{"formula": "hexagonal MoRuN₂", "sg": "P6₃/mmc", "case": "(112̄0) surface plane, 7.1-Å-thick slab", "xc": "r2SCAN+rVV10", "workfunction [eV]": 4.7}
{"formula": "rutile TiO₂", "case": "(001) surface plane, 5.9-Å-thick slab", "expt.": "ionisation energy 7.36 eV (single crystal, (001) face, photoelectron spectroscopy)", "xc": "PBEsol", "ionization potential (IP) [eV]": 6.9}
{"formula": "orthorhombic CdHg₂Te₃", "sg": "Imm2", "case": "(010) surface plane, 13.8-Å-thick slab", "xc": "PBEsol", "computed VBM–CBM gap [eV]": 0.6}
{"formula": "FeS", "case": "Li incorporated on the Fe sublattice in a sheet, x_Li = 25%", "xc": "LDA", "thickness d from the bottommost to the topmost atom [Å]": 2.459, "average distance from the dopant site to its 4 nearest neighbors [Å]": 2.236, "per-atom area change ΔA/A0 [%]": 2.094}
{"formula": "rhombohedral HgIn", "sg": "R3̄m", "case": "Zn incorporated on the In sublattice, +2.4% (0001) epitaxial strain, dopant fraction 1/16", "xc": "r2SCAN+D3(BJ)", "density of states N(E) averaged over approximately EF ± 0.4 eV [states/eV per atom]": 0.405}
{"formula": "tetragonal YPtGa₃", "sg": "I4̄m2", "case": "neutral Y on the Pt site, 25-atom supercell", "xc": "PBEsol", "density of states N(E) averaged over approximately EF ± 0.4 eV [states/eV per atom]": 0.380}
{"formula": "rhombohedral InGaAs₂", "sg": "R3m", "case": "(112̄0) surface plane, 4.2-Å-thick slab", "xc": "PBE", "mean nearest-neighbor separation [Å]": 2.505, "film thickness measured between the outermost atomic centers [Å]": 2.892, "smallest interatomic separation [Å]": 2.427}
{"formula": "clinopyroxene MgGeO₃", "sg": "C2/c", "case": "(001) surface plane, 7.6-Å-thick slab", "xc": "rigid-ion Morse (force field)", "surface energy σ [J m⁻²]": 1.7}
{"formula": "monoclinic HfZrS₄", "sg": "P2/m", "case": "nanosheet, 1 ML", "xc": "PBE+D3(BJ)", "mean nearest-neighbor separation [Å]": 2.544, "thickness d from the bottommost to the topmost atom [Å]": 2.919, "unit-cell parameter a [Å]": 3.629, "length of lattice vector b [Å]": 6.283}
{"formula": "rhombohedral Li₂GeWO₆", "sg": "R3̄", "xc": "PBE", "cell volume per atom [A^3/atom]": 10}
{"formula": "cubic AlGa₃P₄", "sg": "P4̄3m", "case": "Ni incorporated on the Ga sublattice, 1 out of 12", "xc": "r2SCAN+rVV10", "net spin magnetic moment per cell [μB]": 2.999, "maximum spin magnetic moment on a single atom [μB]": 1.255}
{"formula": "rhombohedral MgZnSe₂", "sg": "R3m", "case": "Br incorporated on the Se sublattice (next to 3 Mg and 1 Zn), 1 out of 14", "xc": "LDA", "unit-cell parameter a [Å]": 4.082, "c lattice constant [Å]": 19.99, "average distance from the dopant site to its 4 nearest neighbors [Å]": 2.715, "relative change in volume per atom [%]": 2.289}
{"formula": "zinc-blende SnSi", "xc": "SCAN", "compression modulus [GPa]": 64}
{"formula": "trigonal Al₆As₅P", "sg": "P31m", "case": "(101̄0) surface plane, 18.1-Å-thick slab", "xc": "HSE06", "computed Eg (direct) [eV]": 2.331}
{"formula": "CdS", "case": "slab cut parallel to the (112̄0) plane, thickness of about 8 Å, with substitution of the outermost S by Te", "xc": "BLYP", "CBM depth below vacuum [eV]": 3.5}
{"formula": "Zr2Ti2Te3Se5", "case": "sheet", "xc": "revPBE", "remark": "doubtful: it includes the strain energy of another functional's geometry", "ΔE_mix vs. isostructural 2D ZrTiSe₄ and 2D ZrTiTe₄ [meV per atom]": 4.388}
{"formula": "orthorhombic TiNiSi₂", "sg": "Pmn2₁", "case": "(100) surface plane, 3.8-Å-thick slab", "xc": "LDA", "remark": "doubtful: it includes the strain energy of another functional's geometry", "surface energy σ [J m⁻²]": 1.9}
{"formula": "monoclinic TaNbO₅", "sg": "P2₁/m", "case": "(010) surface plane, 9.6-Å-thick slab", "xc": "PBEsol", "CBM depth below vacuum [eV]": 4.2}
{"formula": "wurtzite ZnS", "expt.": "band gap 3.91 eV (2H, 2 K, gap at Gamma)", "xc": "HSE06@PBE", "computed Eg (direct) [eV]": 3.465}
{"formula": "tetragonal RuAl₂", "sg": "I4/mmm", "case": "(100) surface plane, 9.4-Å-thick slab", "xc": "r2SCAN", "surface energy σ [J m⁻²]": 2.7}
{"formula": "orthorhombic RbO", "sg": "Immm", "case": "(100) surface plane, 4.2-Å-thick slab", "xc": "WC", "ionization potential (IP) [eV]": 1.9}
{"formula": "rhombohedral Ga₄As₃Sb", "sg": "R3m", "case": "Si incorporated on the As sublattice (site 2 of 3), 1 out of 12", "xc": "PBEsol", "remark": "doubtful", "ΔE_sub [eV]": 1.0}
{"formula": "orthorhombic HfPtSi₂", "sg": "Pmn2₁", "case": "(010) surface plane, 11.4-Å-thick slab", "xc": "r2SCAN", "remark": "doubtful: it includes the strain energy of another functional's geometry", "surface energy σ [J m⁻²]": 1.8}
{"formula": "trigonal BaSb₂O₆", "sg": "P3̄1m", "case": "(112̄0) surface plane, 10.8-Å-thick slab", "xc": "PBE0@PBE", "computed VBM–CBM gap [eV]": 4.6}
{"formula": "tetragonal CeCo₂Si₂", "sg": "I4/mmm", "case": "(100) surface plane, 5.8-Å-thick slab", "xc": "PBE", "remark": "doubtful", "density of states N(E) averaged over approximately EF ± 0.2 eV [states/eV per atom]": 1.888}
{"formula": "monoclinic Hf₃Zr₃N₆S₂O", "sg": "Cm", "xc": "r2SCAN", "mass density [g cm⁻³]": 7.979, "mean nearest-neighbor separation [Å]": 2.178, "unit-cell parameter a [Å]": 14.03, "length of lattice vector b [Å]": 3.428, "c lattice constant [Å]": 8.543, "conventional-cell β [deg]": 99.55}
{"formula": "trigonal Hg₂Zn₂S₃Se", "sg": "P3m1", "case": "neutral S-site vacancy (next to 1 Hg and 3 Zn), 32-atom supercell, elemental reference states", "xc": "LAK", "remark": "doubtful: it includes the strain energy of another functional's geometry", "formation enthalpy [eV]": 1.6}
{"formula": "rhombohedral ScVC₂", "sg": "R3̄m", "case": "(101̄0) surface plane, 5.3-Å-thick slab", "xc": "PBE", "mean nearest-neighbor separation [Å]": 1.899, "film thickness measured between the outermost atomic centers [Å]": 4.517, "smallest interatomic separation [Å]": 1.570}
{"formula": "Ag3Sn", "case": "(100) film, about 7 Å thick, with Cu for the outermost Ag", "xc": "PBE", "density of states N(E) averaged over approximately EF ± 0.2 eV [states/eV per atom]": 0.404}
{"formula": "In2GaN3", "sg": "P63mc", "case": "C substituting for N (next to 1 Ga and 3 In), 16.7% C", "xc": "PBE", "remark": "doubtful", "net spin magnetic moment per cell [μB]": 0.235, "maximum spin magnetic moment on a single atom [μB]": 0.133}
{"formula": "orthorhombic Na₂SeO₄", "sg": "Fddd", "case": "neutral Se-site vacancy, 28-atom supercell, elemental reference states", "xc": "MACE-MPA-0 (machine-learned potential)", "formation enthalpy [eV]": 11.1}
{"formula": "half-Heusler TiPtGe", "sg": "F-43m", "xc": "PBEsol", "ΔHf [eV/atom]": -0.9}